When N₃Ta₂V (P-6m2) is calculated with r2SCAN meta-GGA (remark: doubtful: it includes the strain energy of another functional's geometry), the formation energy is -1.3 eV/atom.

When SbCuS2 (P3m1) is calculated with revPBE, the formation energy is -0.1 eV/atom. In the lab, SbCuS2 (Pnma) shows a formation enthalpy of -127 kJ/mol, or -0.329 eV per atom (at 298 K, by electromotive force measurements).

We ran r2SCAN meta-GGA on As₂BGa₂Sb (I-4m2) and found that its formation energy is 0.0 eV/atom.

When AuInPdSn (P3m1) is calculated with r2SCAN meta-GGA, the formation energy is -0.4 eV/atom.

We ran r2SCAN meta-GGA on Al₆Ca (Pm-3m) and found that its formation energy is 0.4 eV/atom.

When AgS₂Ti (P-3m1) is calculated with r2SCAN meta-GGA, the formation energy is -1.0 eV/atom.

When calcite BLuO₃ is calculated with SevenNet-l3i5 (machine-learned potential), the formation energy is -3.2 eV/atom.

When Ca₃Li (Pm-3m) is calculated with r2SCAN meta-GGA (remark: doubtful: it includes the strain energy of another functional's geometry), the formation energy is 0.1 eV/atom.

We ran DFT (PBEsol) on Ge₃Mg₈Si (Pm-3m) and found that its formation energy is -0.3 eV/atom.

We ran r2SCAN meta-GGA on α-GeTe and found that its formation energy is 0.0 eV/atom. Experimentally, it has a formation enthalpy of -33.5 kJ/mol, or -0.174 eV/atom.

We ran PET-OMAD-S (machine-learned potential) on B₈HfNb₃ (P6/mmm) and found that its formation energy is -0.9 eV/atom.

We ran optB88-vdW on B₂NP (P-4m2) and found that its formation energy is -0.5 eV/atom.

We ran LAK on CNbSi (P4/nmm) (remark: doubtful: it includes the strain energy of another functional's geometry) and found that its formation energy is 0.0 eV/atom.

We ran PBE+rVV10L on GeP₃ (R-3m) and found that its formation energy is 0.0 eV/atom.

When Ag₇Li (Fm-3m) is calculated with DFT (PBEsol), the formation energy is -0.1 eV/atom.

When Ge₃W₂ (I4/mmm) is calculated with DFT-LDA, the formation energy is 0.1 eV/atom.